Simulation summary

(112̄0)-oriented 8H-silicon carbide surface / r2SCAN+rVV10 / IP: 5.60 eV [observed: SiC (phase not stated): ionisation energy 6.5 eV (approximate value)]
O₇TaY₃ [C222₁, orthorhombic] / hybrid DFT (HSE06) (remark: without LO-TO splitting) / top zone-centre optical mode: 907 cm^-1
CdMg₄Te₅ [P3m1, trigonal] / hybrid DFT (HSE06) / calculated minimum direct energy gap: 2.49 eV
IrSiZr [Pnma, orthorhombic] / DFT (LDA) / elastic shear modulus: 122 GPa / Young's modulus E: 310 GPa
(101̄2)-oriented I₈PbSr₃ surface [P6₃mc, hexagonal] / DFT (r2SCAN) / surface energy: 0.19 J/m^2
Ti4VGe3 [P-31m], (0001) surface / DFT (r2SCAN) / adsorption energy of the undissociated N₂ molecule with the r²SCAN meta-GGA: -1.64 eV
(1 1 1̄)-oriented Cd₁₅Mg₈S₂₄Zn surface [P1, triclinic] / DFT (r2SCAN) / surface energy: 0.49 J/m^2
Pd₃Pt₄Ta [I4/mmm, tetragonal] / DFT (r2SCAN) / calculated density: 17.35 g/cm3 / formation energy ΔE_cp relative to the most competing phases: 3 meV atom⁻¹ / crystal binding energy relative to isolated atoms: 5.81 eV atom⁻¹ / D(E_F): 0.61 per eV per atom
HfN₂Zr₃ [P3̄m1, trigonal] / DFT-PBEsol / bulk modulus K: 161 GPa
Cu₂GeMgS₂Se₂ [C2, monoclinic] / DFT (r2SCAN) / average volume per atom: 20.9 Å^3/atom
(112̄2)-oriented OZr₆ surface [P3̄1m, trigonal] / DFT (r2SCAN) / E_vac − E_F: 3.39 eV
β-ytterbium disilicate / DFT (r2SCAN) / average volume per atom: 12.7 Å^3/atom [observed: volume 12.62 Å³/atom (diffraction)]
TlCuHf2Se5 [Cmcm] / r2SCAN+rVV10 / calculated minimum direct energy gap: 0.85 eV
Bi₂La₂Mg [I4/mmm, tetragonal] / DFT (r2SCAN) / mean formation energy of a set of vacancies: 1.04 eV
Tl2TeS4 [C2/m] / DD-r2SCANH with spin-orbit coupling / calculated bandgap energy: 1.04 eV
rutile SnO2 [P42/mnm] / G0W0 from r2SCAN / calculated G0W0 band gap: 3.31 eV [observed: band gap 3.6 eV (tetragonal)]
InN₄PZn₂ [I4̄, tetragonal] / a search for surface states (r2SCAN) (remark: may differ on a face or cut of like energy) / calculated extension of empty surface states into the gap from the conduction band edge: 0.24 eV / calculated extent of occupied surface states into the band gap: 0.74 eV / calculated part of the energy gap E_g taken up by surface states: 0.98 eV
NTi₂Zn [Cmcm, orthorhombic] / DFT (r2SCAN) / average volume per atom: 12.6 Å^3/atom
AsCuGeSe [Pmn2₁, orthorhombic] / DFT (r2SCAN) / ΔH_f: -0.20 eV atom⁻¹
(1 1 0)-oriented antiperovskite AlCTb₃ surface / DFT (r2SCAN) / E_vac − E_F: 2.32 eV
Dy2Ni2Cu [Immm] / DFT (r2SCAN) / calculated density: 9.65 g/cm3 / formation energy ΔE_cp relative to the most competing phases: -6 meV atom⁻¹ / D(E_F): 0.54 per eV per atom
TiZn₄ [R3̄m, rhombohedral] / r2SCAN+rVV10 / ΔH_f: -0.07 eV atom⁻¹
BaCu3S3 [Cmcm] / hybrid DFT (HSE06) / average volume per atom: 19.8 Å^3/atom
BeCdGe2As4 [I-4] / hybrid DFT (HSE06) / calculated minimum direct energy gap: 1.10 eV / calculated band gap including spin-orbit coupling: 0.90 eV / calculated density: 5.24 g/cm3 / formation energy ΔE_cp relative to the most competing phases: 41 meV atom⁻¹